Simulation summary

[GGA-PBEsol] C2Si (space group P3m1): calculated widest gap near the Fermi level = 1.129 eV, calculated gap between filled and empty levels = 1.129 eV
[PBE0@PBE] HfZrO4 (space group Cmmm): calculated widest gap near the Fermi level = 6.303 eV, calculated gap between filled and empty levels = 6.303 eV
[PBEsol0] Pb2ZrTiO6 (space group P4mm): calculated widest gap near the Fermi level = 3.639 eV, calculated gap between filled and empty levels = 3.639 eV
[r²SCAN] WMoTe2Se2 (space group P3m1), As atom occupying a Se lattice site (next to 3 W), dopant: As, 12.5%: calculated widest gap near the Fermi level = 0.421 eV, calculated gap between filled and empty levels = 0.000 eV
[GGA-PBEsol] dialuminum triselenide (Al2Se3) (space group Cc), neutral Al vacancy (site 2 of 2), 30 atoms/cell: calculated widest gap near the Fermi level = 0.770 eV, calculated gap between filled and empty levels = 0.111 eV; vs lab value: undoped Al2Se3 (Cc): band gap 3.1 eV
[HSE] ZnMgSSe (space group P3m1), neutral Mg vacancy, 36 atoms/cell (remark: doubtful): calculated widest gap near the Fermi level = 1.972 eV, net spin moment of the cell = 2 μB, largest spin moment on one atom = 0.353 μB
[HSE] Al8Se7S (space group Cm), Si atom occupying an Al lattice site (site 8 of 8), 1 out of 16: calculated widest gap near the Fermi level = 1.655 eV, calculated gap between filled and empty levels = 0.000 eV
[r²SCAN] Cd3SeTe2 (space group P31m), As atom occupying a Te lattice site (site 1 of 2), dopant: As, 25%: calculated widest gap near the Fermi level = 0.783 eV, calculated gap between filled and empty levels = 0.000 eV
[HSE06@PBE] lanthanum aluminum oxide (LaAlO3) (space group I4/mcm), neutral La antisite on the Al site, 40 atoms/cell: calculated widest gap near the Fermi level = 5.678 eV, calculated gap between filled and empty levels = 5.678 eV; vs lab value: undoped LaAlO3 (perovskite, R-3c): band gap 5.6 eV
[GGA-PBE] indium aluminum zinc oxide (InAlZnO4) (space group R3m): calculated widest gap near the Fermi level = 1.741 eV, calculated gap between filled and empty levels = 1.741 eV
[GGA-PBE] SiGe (space group P21/m), neutral Si-on-Ge antisite (next to 1 Ge and 3 Si), under +2% of biaxial strain in the (001) plane ({110} on the underlying cubic axes), 64-atom cell: calculated widest gap near the Fermi level = 0.382 eV, calculated gap between filled and empty levels = 0.382 eV; vs lab value: Si0.5Ge0.5 (alloy, amorphous): optical gap 1.43 eV (film, hydrogenated a-Si,Ge:H, about 50 at.% Ge, magnetron sputtered, Tauc plot)
[HSE03] magnesium cadmium zinc selenide (Mg3Cd2ZnSe6) (space group Cm), P atom occupying a Se lattice site (site 5 of 6), dopant: P, 8.33%: calculated widest gap near the Fermi level = 1.849 eV, calculated gap between filled and empty levels = 0.000 eV, net spin moment of the cell = 1 μB, largest spin moment on one atom = 0.256 μB
[HSE06@PBE] ZnCd3S2Se2 (space group P3m1): calculated widest gap near the Fermi level = 1.544 eV, calculated gap between filled and empty levels = 1.544 eV
[GGA-PBEsol] scandium aluminum nitride (Sc4Al3N7) (space group R-3m), Zn atom occupying an Al lattice site (site 2 of 2), dopant: Zn, 16.7% (remark: doubtful: the moment doesn't fit the electron count, so bands are partly filled on this k-mesh): calculated widest gap near the Fermi level = 0.325 eV, calculated gap between filled and empty levels = 0.000 eV
[HSE06+D3(BJ)-ATM] TaNbO5 (space group P21/m): calculated widest gap near the Fermi level = 3.663 eV, calculated gap between filled and empty levels = 3.663 eV
[PBE+D3] silicon(IV) oxide (SiO2) (space group P6_322), Sn atom occupying a Si lattice site, 1 out of 12: calculated widest gap near the Fermi level = 3.446 eV, calculated gap between filled and empty levels = 3.446 eV; vs lab value: undoped SiO2 (phase not stated): band gap 9.0 eV (indirect)
[HSEsol] Zn6S4SeTe (space group P3m1): calculated widest gap near the Fermi level = 1.130 eV, calculated gap between filled and empty levels = 1.130 eV
[GGA-PBE] Pt3PO4F3 (space group R3): calculated widest gap near the Fermi level = 0.488 eV, calculated gap between filled and empty levels = 0.488 eV
[GGA-PBEsol] Cd2SeTe (space group P-4m2), Cl substituting for Se, 1 in 8: calculated widest gap near the Fermi level = 0.306 eV, calculated gap between filled and empty levels = 0.000 eV
[r²SCAN] hafnium zirconium tin nitride (Hf2ZrSn3N8) (space group P1): calculated widest gap near the Fermi level = 1.556 eV, calculated gap between filled and empty levels = 1.556 eV
[PBE0] β-SnAg8Se6, Co atom occupying an Ag lattice site (site 3 of 5), 1 out of 16 (remark: doubtful: the moment doesn't fit the electron count, so bands are partly filled on this k-mesh): calculated widest gap near the Fermi level = 0.701 eV, calculated gap between filled and empty levels = 0.000 eV, net spin moment of the cell = 2.5 μB, largest spin moment on one atom = 2.343 μB; vs lab value: undoped SnAg8Se6 (Pmn21): band gap 0.8 eV (powder, optical absorption)
[GGA-PBE] magnesium zinc sulfide (Mg4ZnS5) (space group C2/m), neutral S vacancy (next to 6 Mg), 30 atoms/cell: calculated widest gap near the Fermi level = 0.991 eV, calculated gap between filled and empty levels = 0.619 eV
[HSE03] InBiC3N6 (space group R3c): calculated widest gap near the Fermi level = 3.423 eV, calculated gap between filled and empty levels = 3.423 eV
[HSE] SnSSe, As atom occupying a Se lattice site in a sheet, dopant: As, 8.33% (remark: doubtful: the k-mesh, or the interpolation on it, may be too coarse): calculated widest gap near the Fermi level = 0.846 eV, calculated gap between filled and empty levels = 0.341 eV